Compound, Space group, Case, Functional, Atomic volume [A^3/atom], lab value
LiAg2Cl3, Cmmm, -, MACE-MPA-0+D3(BJ) (machine-learned potential), 20.0, -
RhPdNi2Ge2, No. 99, -, DFT (r2SCAN), 13.2, -
InAl5As5Sb, No. 8, uniaxial strain ε = -0.8% along [010], DFT (PBEsol), 24.6, -
MgAs4Se8, No. 12, -, r2SCAN+D3(BJ), 24.5, -
Zn2PtSn, No. 36, -, MACE-MPA-0 (machine-learned potential), 18.4, -
Au3Ge, No. 139, -, DFT (PBEsol), 17.2, -
Cd2Al2O5, R3m, -, hybrid DFT (HSE06), 11.8, -
C6HBr2N3O6, No. 5, under 1.5 GPa pressure, rVV10, 12.8, "C6HBr2N3O6 (C2) at ambient pressure: volume = 14.61 Å³/atom (296 K, diffraction)"